Calculated properties

crystal & symmetry & system & method & remark & atomic volume [Å³ per atom] & observed \\
\hline
TaMoAs2 & Imm2 & +1% (100) biaxial strain & SCAN+rVV10 & - & 16.6 & - \\
ZrNb4VN6 & R3 & - & DFT (PBEsol) & - & 10.3 & - \\
Ba3In2WO9 & P-3m1 & - & r2SCAN meta-GGA & - & 14.5 & - \\
CoMnB & Fmmm & - & HSE06 hybrid DFT & doubtful & 9.8 & - \\
ScTlSnBr6 & P312 & +0.75% uniaxial strain along [1-100] & r2SCAN meta-GGA & - & 36.4 & - \\
Sc4AsSb2Bi & P2/m & -3.6% (001) biaxial strain & DFT (PBEsol) & - & 22.9 & - \\
BaSb2O6 & P4/mmm & - & r2SCAN meta-GGA & - & 14.0 & BaSb2O6 (P-31m): volume = 15.59 Å³/atom (294 K, diffraction) \\
VCr2Co6Al3 & Immm & - & PET-OMat-S (machine-learned potential) & - & 11.7 & - \\
GaAl2N3 & P3m1 & at 4.5 gigapascals & mBEEF & - & 10.4 & - \\
ScInS2 & R3m & -1.2% (0001) biaxial strain & DFT (PBEsol) & - & 21.1 & - \\
SrCa5O6 & C2/m & - & DFT (PBEsol) & - & 14.1 & - \\
ZrSiC2 & P3m1 & at 10 GPa & DFT-LDA & - & 12.2 & - \\
Mo8CrW & P-1 & - & HSEsol & - & 14.8 & - \\
CN & Pnnm & -1% uniaxial strain parallel to [010] & HSE06 hybrid DFT & - & 6.0 & - \\
LaLuO3 (lanthanum lutetium oxide) & Pnma & +2% uniaxial strain parallel to [100] & r2SCAN meta-GGA & - & 14.7 & - \\
double perovskite NaK2GaF6 & - & - & DFT (PBEsol) & - & 14.1 & - \\
SiC (carborundum) & Imm2 & at 4 gigapascals & SCAN0 & - & 10.9 & SiC (24-layer polytype, R3m) at ambient pressure: volume = 10.37 Å³/atom (diffraction) \\
Ta3VPt4 & I4/mmm & - & HSE06 hybrid DFT & - & 15.5 & - \\
MgZnO2 & P3m1 & +3% uniaxial strain along [0001] & r2SCAN meta-GGA & - & 12.0 & - \\
Mg2ScPd2 & C2/m & - & WC & - & 17.4 & - \\
Ca2CdIn & P4/mmm & - & DFT (PBEsol) & - & 27.0 & - \\
Rb2NbSeCl5 & I4mm & at 4 gigapascals & DFT (PBEsol) & - & 24.0 & - \\
Li2PtH6 (lithium hexahydridoplatinate(IV)) & Fm-3m & - & DFT-LDA & - & 7.7 & - \\
LuSbTe & I4/mmm & - & MACE-MPA-0 (machine-learned potential) & - & 27.6 & - \\